DFT results

Compound  Space group  Case  experiment  Functional  Remark  Result
Cd3Zn2STe4  Cm  -3.6% biaxial strain in the (010) plane  -  r2SCAN+SOC  -  theoretical Eg^dir 1.101 eV
Ga2NP  R3m  -1.5% biaxial strain in the (0001) plane  -  SevenNet-0 (machine-learned potential)  -  cell volume per atom 16.2 Å³ per atom
Sc2Ti4O11  C2/m  -  -  HSE  -  minimum optical phonon frequency ω_min at the Γ point (imaginary modes negative) 113.8 1/cm
PdIn2  R-3m  -  -  r²SCAN  without LO-TO splitting  top zone-centre optical mode 155 1/cm
BaAgP  Cmcm  -  BaAgP (P63/mmc): volume = 25.76 Å³/atom (diffraction)  MACE-MPA-0 (machine-learned potential)  -  cell volume per atom 26.3 Å³ per atom
La2Ag2SiZn  P3m1  on the lattice of La2Ag2SiSn  -  HSE  -  theoretical E_gap 0.00 eV
BaCoNiAs2  I-4m2  -  -  GGA-PBEsol  -  heat of formation -0.66 eV/atom
CaWS4  I41/a  -  -  HSE  -  unit-cell parameter a 6.199 Å; lattice parameter c 15.38 Å; density 3.958 g/cm³; average distance from each atom to its closest neighbor 2.317 Å
Hf2RhCu3  P4mm  -  -  r2SCAN+rVV10  doubtful: it includes the strain energy of another functional's geometry  heat of formation -0.37 eV/atom
Rb2Cu2SeTe  P-6m2  -  -  r²SCAN  -  heat of formation -0.72 eV/atom
LaYSeS  R3m  -  -  GGA-PBEsol  -  density of states N(E) averaged over approximately EF ± 0.2 eV 0.459 states/eV per atom; average Fermi velocity 5.014 10⁵ m/s; G_Hill 40.74 GPa; Young's modulus (Voigt–Reuss–Hill average) 105.7 GPa; elastic constant C11 137.2 GPa; elastic constant C12 43.91 GPa
ScAlN2  R-3m  +3% biaxial strain in the (0001) plane  -  PBEsol on HSE06 bands+SOC  doubtful  isotropically averaged hole mobility (T = 300 K) 289.6 cm2/V·s; 300 K hole mobility in the direction normal to the strained plane 503.5 cm2/V·s
TiSi3C4  P3m1  -  -  HSE  -  theoretical E_gap 1.65 eV
SrCa2Au3  P4/mmm  -  -  PET-OMAD-S (machine-learned potential)  -  bulk modulus K 50 GPa
alpha-V2O5  Pmmn  +0.5% biaxial strain in the (001) plane  unstrained V2O5 (Pmmn): highest zone-centre phonon = 992 cm⁻¹ (Raman spectroscopy)  GGA-PBEsol  without LO-TO splitting  top zone-centre optical mode 1025 1/cm
TiRh2In  Fm-3m  -  -  MACE-MPA-0 (machine-learned potential)  without LO-TO splitting  top zone-centre optical mode 192 1/cm
Pb2Zn3S2Se3  R3m  -  -  HSE  -  theoretical Eg^dir 1.730 eV
RuRh3Pt4  P4/mmm  on the lattice of RuRh3Al4  -  revTPSS  -  density of states N(E) averaged over approximately EF ± 0.2 eV 1.236 states/eV per atom
Ca3SbBr3  Pm-3m  -  -  r2SCAN+D3(BJ)  -  static dielectric constant ε0 10.4
ScCu2GaO4  P-3m1  -  -  r2SCAN+D3(BJ)-ATM  doubtful  hole effective mass (harmonic mean over directions) 2.216 m0
WMoRuNi  P-1  -  -  LDA  -  density of states N(E) averaged over approximately EF ± 0.4 eV 0.666 states/eV per atom
Mo2GaC MAX phase  -  +1% biaxial strain in the (0001) plane  -  HSE  -  density of states N(E) averaged over approximately EF ± 0.2 eV 0.445 states/eV per atom; energy relative to the unstrained structure 1.604 meV/atom; ⟨σ∥⟩ (tension positive) 1.834 GPa
YHfZn2  P4/mmm  -  -  HSE  doubtful: it includes the strain energy of another functional's geometry  heat of formation -0.26 eV/atom
L12 NbRh3  -  +1.5% biaxial strain in the (110) plane  -  r²SCAN  -  minimum optical phonon frequency ω_min at the Γ point (imaginary modes negative) 125.6 1/cm